1. LaGa2, (11-20) film, thickness ≈ 8 Å, Cu substituted for the outermost Ga: PBEsol calculated energy band gap 0.00 eV
2. ordered Sn0.5Ge0.5Te (010) surface in Cm, 6.4 Å thick film: LDA (remark: doubtful: it includes the strain energy of another functional's geometry) surface energy γ 0.58 J/m2
3. 1T-PtSe2 in P-3m1, neutral Se(Pt) center, supercell of 27 atoms, under platinum-rich conditions: optB88-vdW (remark: doubtful: it includes the strain energy of another functional's geometry) E_f 2.37 eV
4. ordered In0.5Ga0.5Te, sheet: r2SCAN VBM depth below vacuum 5.59 eV
5. Ga3AlO6 in Cm, N substituting for O (site 3 of 6), 8.33% N: HSE06@PBE calculated max. energy gap near E_F 2.369 eV, calculated gap between the highest occupied and lowest unoccupied levels 1.401 eV, total spin magnetic moment of the cell 1 μB, maximum local spin moment 0.226 μB; vs measured: Al0.5Ga1.5O3 (alloy, monoclinic beta, C2/m): band gap 5.15 eV (film, XPS energy loss onset)
6. ZrSiC2 in P3m1, vanadium incorporated on the silicon sublattice (site 2 of 2), site fraction 1/8: HSE06 calculated max. energy gap near E_F 1.447 eV, calculated gap between the highest occupied and lowest unoccupied levels 0.000 eV, total spin magnetic moment of the cell 1 μB, maximum local spin moment 0.110 μB
7. ordered Rb0.75Cs0.25Cl0.75I0.25 in Pm-3m, Se(I) center, site fraction 1/4: PBE lattice constant a 7.008 Å, doped-site bond distance d_avg, averaged over the 6 nearest neighbours 3.434 Å, relative change in volume per atom -1.361 %
8. ordered RbCl0.5I0.5 in P4/mmm: HSE06@PBE calculated energy band gap 4.24 eV